At the DFT (LDA) level, ScAlB₂N₄ (Pm, No. 6) shows a hole mass (harmonic mean over directions) of 1.697 m_e.
According to PET-MAD-S 1.6+D3(BJ) (machine-learned potential), vacancy-ordered double perovskite Rb₂SnCl₆ has a volume of 28.1 Å³ per atom. Experiment gives Rb2SnCl6 (Fm-3m) a volume of 28.94 Å³/atom (diffraction).
At the DFT (LDA) level, Ni3Ag3Al2 (Pmm2) shows a density of states within about 0.4 eV of the Fermi level of 0.584 states/eV per atom.
According to vdW-DF, tetragonal AgGaS₂ (110) (slab thickness = 8.2 Å) has an ionization potential of 5.95 eV.
According to DFT-PBE, neutral magnesium on the cadmium site in MgCdSSe (Pmm2, No. 25) (32 atoms per supercell, pure elements as reference) (remark: doubtful: it includes the strain energy of another functional's geometry) has a defect formation energy of -1.51 eV.
At the rVV10 level, a neutral oxygen vacancy (site 2 of 6) in NbZr₃O₈ (Pmm2, No. 25) (24 atoms per supercell, pure elements as reference) (remark: doubtful: it includes the strain energy of another functional's geometry) shows a defect formation energy of 6.05 eV.
According to DFT-PBE, a neutral silicon vacancy in Ge₅Si (Cm, No. 8) (30-atom simulation cell) has a mean outward shift of the defect site's first shell of neighbours of -0.281 Å and a largest shift of a host atom of 0.311 Å.
According to optB88-vdW, a neutral selenium vacancy (site 6 of 6) in W₃MoS₂Se₆ (P3m1, No. 156) (36 atoms per supercell, pure elements as reference) (remark: doubtful: it includes the strain energy of another functional's geometry) has a defect formation energy of 2.49 eV.
According to DFT-PBE, rocksalt PbSe (001) (Fm-3m, No. 225) (slab thickness = 15.3 Å) has a surface energy of 0.20 J/m².
According to DFT-PBE, GaAl₃As₄ (Cm, No. 8) has a calculated band gap of 1.18 eV. In the lab, Ga0.25Al0.75As (alloy, F-43m) shows a band gap of 2.0 eV (300 K, indirect, Schottky barrier photoresponse).
According to PBE+D3, Li₃Sb (11-20) (P6₃/mmc, No. 194) (slab thickness = 6.8 Å) has an electron affinity of 3.32 eV. As measured, Li3Sb (hexagonal, P63/mmc) has an electron affinity of 2.9 eV (n-type).
At the PW91 level, the (11-20) surface of Ga2NP (P3m1) (3.6 Å film) shows an electron affinity of 3.10 eV.
According to DFT-PBE, Mn₂FeSn (Ama2, No. 40) has a density of states within about 0.2 eV of the Fermi level of 0.904 states/eV per atom, a spin polarisation near the Fermi level of 19.25 % and a largest spin moment on one atom of 1.939 μB.
At the DFT-PBEsol level, the (001) surface of CoCu5 (P2/m) (18.5 Å film) shows a mean distance to the nearest neighbour of 2.473 Å, a distance between the film's outermost nuclei of 16.43 Å and a shortest distance between two atoms of 2.473 Å.
At the PET-MAD-S 1.6+D3(BJ) (machine-learned potential) level, Ba₂H₃NSe₆ (P-62m, No. 189) shows a volume of 23.8 Å³ per atom.
At the DFT-HSE06 level, InAl₄P₃As₂ (Cm, No. 8) shows a calculated widest gap near the Fermi level of 1.886 eV and a calculated gap between filled and empty levels of 1.886 eV.